DFT results

| crystal | space group | system | experiment | method | remark | result |
|---|---|---|---|---|---|---|
| Hf3Ti5Si8 | Pm | - | - | PET-MAD-S 1.6 (machine-learned potential) | - | volume 15.7 Å³/atom |
| Fe3P | I-4 | +1% uniaxial strain along [001] | - | PET-OMat-S (machine-learned potential) | - | volume 11.2 Å³/atom |
| tetragonal GeSb2Te4 | #119 | - | GeSb2Te4 (phase not stated): formation enthalpy -92 kJ/mol | rev-vdW-DF2 | doubtful: it includes the strain energy of another functional's geometry | formation energy -0.01 eV/atom |
| WMoGe2Si2 | Cmmm | - | - | LDA | - | density of states within about 0.2 eV of the Fermi level 0.178 states/eV per atom |
| hexagonal WTaP2Cl2 | #187 | - | - | PET-OMat-S (machine-learned potential) | doubtful: it includes the strain energy of another functional's geometry | formation energy -0.03 eV/atom |
| tetragonal ZnAgLuPr | #99 | - | - | PBEsol | doubtful | net magnetic moment 0.63 μB/atom |
| PtS2 | - | sheet | - | HSEsol | - | ionization energy 7.03 eV |
| hexagonal GeTiO4 | #186 | - | - | SevenNet-0 (machine-learned potential) | - | volume 23.1 Å³/atom |
| Mg3ZnS3Se | Pmm2 | -1% biaxial strain in the (001) plane | - | PBEsol | without LO-TO splitting | highest zone-center phonon frequency 356 cm-1 |
| GaAl7N8 | P4/mmm | - | - | PET-OMat-S (machine-learned potential) | - | volume 8.6 Å³/atom |
| trigonal HgCdSeTe | #156 | - | - | PBE | - | volume 33.8 Å³/atom |
| hexagonal WSi2 | #181 | at the lattice parameters of CrSi2 | - | r2SCAN | - | lowest optical phonon at the zone centre (negative if imaginary) 174.1 cm⁻¹ |
| orthorhombic Sn3SSe2 | #71 | - | - | PBE | - | volume 26.9 Å³/atom |
| Pt | - | - | - | SCAN | - | density of states within about 0.2 eV of the Fermi level 1.604 states/eV per atom; mean Fermi velocity 4.550 10⁵ m/s |
| high-temperature clinoenstatite (MgSiO3) | C2/c | -2% uniaxial strain along [010] | - | PBEsol | - | longest distance from Mg to its first shell of neighbours 2.256 Å; mean transverse strain 0.562 % |
| HfTaB2 | P4/mmm | - | - | MACE-MPA-0 (machine-learned potential) | - | elastic constant C44 95.27 GPa; Poisson's ratio (Hill average) 0.241; longitudinal speed of sound in a polycrystal 5.822 km/s; transverse speed of sound in a polycrystal 3.400 km/s; elastic Debye temperature 475.6 K |
| tetragonal NbP | #109 | under biaxial strain of +1% in the (001) plane, other dimensions fixed | unstrained NbP (non-centrosymmetric body-centred tetragonal (NbAs type), I41md): highest zone-centre phonon 389.2 cm⁻¹ (single crystal, 300 K, polarized micro-Raman) | PBEsol | without LO-TO splitting | highest zone-center phonon frequency 383 cm-1 |
| cubic BaLiF3 | #221 | - | band gap 9.8 eV | PBEsol | - | theoretical smallest direct gap 6.610 eV |
| SrCa6Si | P4/mmm | - | - | SevenNet-0 (machine-learned potential) | - | formation energy -0.04 eV/atom |
| Ag6ZnSn | Pmm2 | at 5 GPa | - | r2SCAN | - | longest distance from Ag to its first shell of neighbours 3.007 Å; change in volume -4.502 % |
| hexagonal ReWS4 | #187 | - | - | r²SCAN+rVV10 | - | density of states within about 0.2 eV of the Fermi level 0.572 states/eV per atom |
| rhombohedral MgSiN2 | #160 | - | MgSiN2 (Pna21): bulk modulus 184 GPa (powder) | PBE+D3(BJ) | - | bulk modulus 151 GPa |
| rhombohedral Sn2RbKO3 | #166 | biaxial ε∥ = -0.8%, (0001) plane | - | HSE06@PBE | - | theoretical smallest direct gap 1.499 eV |
| Bi3SbTe6 | R-3m | - | - | GFN1-xTB (tight binding) | without LO-TO splitting | highest zone-center phonon frequency 188 cm-1 |
| cubic BiFeRu2 | #225 | at the lattice parameters of Ru2FeSn | - | PBE | doubtful | density of states within about 0.2 eV of the Fermi level 0.815 states/eV per atom; mean Fermi velocity 2.281 10⁵ m/s; spin polarisation near the Fermi level -56.03 % |
| trigonal AlCuCo | #156 | - | - | MACE-MPA-0 (machine-learned potential) | - | bulk modulus 137 GPa |
| monoclinic TiSiO4 | #3 | -1.2% axial strain in the [010] direction | - | SCAN | - | mean electron effective mass 1.83 m_e |
| monoclinic Ga5InAs3Sb3 | #8 | - | - | rSCAN | doubtful: it includes the strain energy of another functional's geometry | formation energy -0.29 eV/atom |
| ZrBr4 | P2/c | +3% biaxial strain in the (001) plane | - | GLLB-SC | doubtful | hole mass (harmonic mean over directions) 1.753 m_e |
| fluorite-type NiSi2 | - | biaxial ε∥ = +3%, (111) plane | - | PBEsol | doubtful | energy relative to the unstrained cell 18.96 meV/atom |
| orthorhombic AuRbSe | #63 | biaxial ε∥ = +0.8%, (100) plane | - | r2SCAN | - | mean electron effective mass 0.39 m_e |
| tetragonal SnZrPb2O6 | #123 | - | - | PBEsol | - | volume 13.9 Å³/atom |